DFT results

With PBE+D3(BJ), we obtain for Y2Bi2AsCl [P3m1] an a of 3.894 Å, a c-axis length of 26.38 Å, a density of 6.771 g/cm³ and a mean NN distance of 2.963 Å.
Calculations on In2SeS [P-6m2] (-1% biaxial strain in the (0001) plane) with r2SCAN+D3(BJ) yield an a of 3.906 Å, a c-axis length of 16.75 Å, a density of 5.111 g/cm³, a mean NN distance of 2.573 Å, a minimum distance from Se to its nearest neighbors of 2.617 Å and a largest Se–ligand distance in the first coordination shell of 2.617 Å.
Measurements on unstrained ZrOS (phase not stated) find a density of 4.87 g/cm³. With PBE, we obtain for PbFCl-type zirconium oxysulfide ((001) biaxial strain, ε = +1.5%) an a of 3.666 Å, a c-axis length of 6.319 Å, a density of 5.447 g/cm³, a mean NN distance of 2.382 Å, a minimum distance from Zr to its nearest neighbors of 2.212 Å and a largest Zr–ligand distance in the first coordination shell of 2.212 Å.
With PBEsol, we obtain for the iron nickel boride FeNiB₂ [No. 38] ((001) biaxial strain, ε = +0.5%) an a of 3.005 Å, a unit cell dimension b of 2.870 Å, a c-axis length of 7.245 Å, a density of 7.238 g/cm³, a mean NN distance of 1.950 Å and a minimum distance from Fe to its nearest neighbors of 2.083 Å.
Calculations on HfPdTi intermetallic [No. 62] (10 GPa) with PBE yield an a of 6.210 Å, a unit cell dimension b of 4.359 Å, a c-axis length of 7.707 Å, a density of 10.60 g/cm³ and a mean NN distance of 2.577 Å.
Calculations on ZrWMo2N4 [P2/m] (+1% biaxial strain in the (010) plane) with PBEsol yield an a of 5.025 Å, a unit cell dimension b of 2.874 Å, a c-axis length of 5.800 Å, a density of 10.37 g/cm³, a mean NN distance of 2.179 Å and a minimum distance from N to its nearest neighbors of 2.145 Å.
Calculations on the potassium lanthanum tin oxide KLaSn₂O₆ [No. 123] ((110) biaxial strain, ε = +1%) with PBE yield an a of 4.095 Å, a c-axis length of 8.325 Å, a density of 6.085 g/cm³, a mean NN distance of 2.214 Å, a minimum distance from La to its nearest neighbors of 2.726 Å and a largest La–ligand distance in the first coordination shell of 2.920 Å.
Calculations on RuWO5 [I4mm] with PBEsol yield an a of 5.212 Å, a c-axis length of 8.653 Å, a density of 5.156 g/cm³ and a mean NN distance of 1.846 Å.
With PBEsol, we obtain for the titanium nickel silicide TiNiSi₂ [No. 123] ((001) biaxial strain, ε = -2%) an a of 3.701 Å, a c-axis length of 3.560 Å, a density of 5.542 g/cm³, a mean NN distance of 2.568 Å, a minimum distance from Si to its nearest neighbors of 2.568 Å and a largest Si–ligand distance in the first coordination shell of 2.617 Å.
With r²SCAN, we obtain for GeMo₂Si₇W₂ [No. 99] ((001) biaxial strain, ε = -1.2%) an a of 3.185 Å, a c-axis length of 15.79 Å, a density of 8.592 g/cm³, a mean NN distance of 2.592 Å, a minimum distance from Ge to its nearest neighbors of 2.633 Å and a largest Ge–ligand distance in the first coordination shell of 2.689 Å.
Calculations on GeO₄Sn [No. 65] ((001) biaxial strain, ε = +2%) with PBE yield an a of 6.658 Å, a unit cell dimension b of 6.778 Å, a c-axis length of 3.048 Å, a density of 6.165 g/cm³, a mean NN distance of 1.972 Å and a minimum distance from O to its nearest neighbors of 1.955 Å.
With PBEsol, we obtain for zinc germanium nitride [No. 160] (10 GPa) an a of 3.126 Å, a c-axis length of 15.48 Å, a density of 6.313 g/cm³, a mean NN distance of 1.846 Å, a largest N–ligand distance in the first coordination shell of 2.023 Å and a volume change of -5.244 %.
Calculations on Co₄AgCu₃ intermetallic [No. 139] with PBE yield an a of 3.552 Å, a c-axis length of 15.48 Å, a density of 9.086 g/cm³, a mean NN distance of 2.512 Å, a minimum distance from Cu to its nearest neighbors of 2.512 Å and a largest Cu–ligand distance in the first coordination shell of 2.693 Å.
Calculations on FeTeSe [Pmn21] with PBEsol yield an a of 3.703 Å, a unit cell dimension b of 5.928 Å, a c-axis length of 4.951 Å, a density of 8.019 g/cm³ and a mean NN distance of 2.395 Å.
With PBE, we obtain for Al₂AsSb [No. 160] an a of 4.227 Å, a c-axis length of 20.75 Å, a density of 3.890 g/cm³, a mean NN distance of 2.541 Å, a minimum distance from Sb to its nearest neighbors of 2.633 Å and a largest Sb–ligand distance in the first coordination shell of 2.684 Å.
Calculations on the lanthanum lead tin oxide La₂PbSnO₆ [No. 148] with PBEsol yield an a of 6.153 Å, a c-axis length of 14.53 Å, a density of 7.316 g/cm³ and a mean NN distance of 2.180 Å.
With r²SCAN, we obtain for the gallium aluminum phosphide GaAlP₂ [No. 115] (1.5 GPa) an a of 3.845 Å, a c-axis length of 5.434 Å, a density of 3.279 g/cm³ and a mean NN distance of 2.354 Å.
Experimentally, Mo3Si (Pm-3n) has a = 4.89 Å and a density of 8.97 g/cm³ (A15, X-ray). With PBEsol, we obtain for A15 trimolybdenum silicide [No. 223] an a of 4.860 Å, a density of 9.143 g/cm³ and a mean NN distance of 2.502 Å.
Calculations on As₂In₅P₃ [No. 119] with PBEsol yield an a of 4.220 Å, a c-axis length of 29.76 Å, a density of 5.119 g/cm³ and a mean NN distance of 2.571 Å.
Calculations on the zirconium niobium carbide Zr₃NbC₄ [No. 166] ((0001) biaxial strain, ε = +1%) with PBEsol yield an a of 3.292 Å, a c-axis length of 31.79 Å, a density of 6.922 g/cm³, a mean NN distance of 2.305 Å, a minimum distance from Nb to its nearest neighbors of 2.267 Å and a largest Nb–ligand distance in the first coordination shell of 2.267 Å.
When Sb2Te3 (tellurantimony, tellurobismuthite type, R-3m) at ambient pressure is measured, a = 4.25, c = 30.4 Å. When Sb2Te3 (trigonal, R-3m) at ambient pressure is measured, the density is 6.47 g/cm³. With PBE+D3(BJ), we obtain for antimony telluride [No. 166] (4.5 GPa) an a of 4.160 Å, a c-axis length of 28.96 Å, a density of 7.190 g/cm³ and a mean NN distance of 2.983 Å.
Calculations on AuAg₂CuIn₁₂ intermetallic [No. 25] ((100) biaxial strain, ε = +0.8%) with r²SCAN yield an a of 4.646 Å, a unit cell dimension b of 6.021 Å, a c-axis length of 14.11 Å, a density of 7.798 g/cm³, a mean NN distance of 2.789 Å and a minimum distance from Au to its nearest neighbors of 2.792 Å.
Experiment gives NaYbSe2 (R-3m) a = 4.057 Å (single crystal, 298 K, single-crystal X-ray diffraction). With PBE, we obtain for the sodium ytterbium selenide NaYbSe₂ [No. 166] an a of 4.079 Å, a c-axis length of 20.98 Å, a density of 5.833 g/cm³ and a mean NN distance of 2.886 Å.
Calculations on the niobium tungsten selenide Nb₃WSe₈ [No. 65] (6 GPa) with r²SCAN yield an a of 8.767 Å, a unit cell dimension b of 8.794 Å, a c-axis length of 6.777 Å, a density of 6.956 g/cm³, a mean NN distance of 2.495 Å and a Se-site bond length averaged over the 3 nearest neighbours of 2.519 Å.
With r²SCAN, we obtain for the strontium zirconium tin oxide Sr₃Zr₂SnO₉ [No. 123] (4 GPa) an a of 4.099 Å, a c-axis length of 12.24 Å, a density of 5.717 g/cm³, a mean NN distance of 2.204 Å and a Sr-site bond length averaged over the 12 nearest neighbours of 2.894 Å.
In experiments on BaSnP2O8 (C2/m), a = 8.214, b = 5.246, c = 7.894 Å (single crystal, single-crystal X-ray diffraction, on the paper's own axes). In experiments on unstrained BaSnP2O8 (C2/m), the density is 4.369 g/cm³ (single crystal, 298 K, X-ray density, single-crystal X-ray diffraction). Calculations on BaSnP2O8 [C2/m] (-3% uniaxial strain along [010]) with PBE yield an a of 8.479 Å, a unit cell dimension b of 5.145 Å, a c-axis length of 8.085 Å, a density of 4.210 g/cm³, a mean NN distance of 1.690 Å and a minimum distance from Sn to its nearest neighbors of 2.033 Å.
Calculations on the gallium aluminum nitride Ga₅AlN₆ [No. 8] ((001) biaxial strain, ε = +1.5%) with PBE yield an a of 11.98 Å, a unit cell dimension b of 3.251 Å, a c-axis length of 7.540 Å, a density of 5.391 g/cm³, a mean NN distance of 1.956 Å and a minimum distance from Al to its nearest neighbors of 1.905 Å.
Calculations on the magnesium zinc oxide Mg₄Zn₃O₇ [No. 160] with PBEsol yield an a of 3.000 Å, a c-axis length of 51.27 Å, a density of 5.053 g/cm³, a mean NN distance of 2.111 Å, a minimum distance from O to its nearest neighbors of 2.097 Å and a largest O–ligand distance in the first coordination shell of 2.139 Å.
With PBE, we obtain for the indium gallium aluminum oxide InGaAl₂O₆ [No. 8] (under uniaxial strain of +1% in the [100] direction) an a of 11.57 Å, a unit cell dimension b of 3.146 Å, a c-axis length of 6.807 Å, a density of 4.778 g/cm³, a mean NN distance of 1.850 Å and a minimum distance from O to its nearest neighbors of 1.749 Å.
Calculations on PdCo intermetallic [No. 164] ((0001) biaxial strain, ε = -3%) with PBE (remark: not the ground state) yield an a of 2.608 Å, a c-axis length of 8.721 Å, a density of 10.69 g/cm³, a mean NN distance of 2.516 Å, a minimum distance from Pd to its nearest neighbors of 2.608 Å and a largest Pd–ligand distance in the first coordination shell of 2.890 Å.
Calculations on the niobium molybdenum nitride Nb₃MoN₄ [No. 25] (under uniaxial strain of +1.5% in the [010] direction) with r²SCAN yield an a of 2.931 Å, a unit cell dimension b of 5.802 Å, a c-axis length of 5.059 Å, a density of 8.312 g/cm³, a mean NN distance of 2.218 Å and a minimum distance from N to its nearest neighbors of 2.210 Å.
Calculations on the platinum nickel silicide PtNiSi₂ [No. 26] ((010) biaxial strain, ε = +2%) with LDA yield an a of 3.493 Å, a unit cell dimension b of 5.642 Å, a c-axis length of 5.447 Å, a density of 9.590 g/cm³, a mean NN distance of 2.309 Å and a minimum distance from Si to its nearest neighbors of 2.281 Å.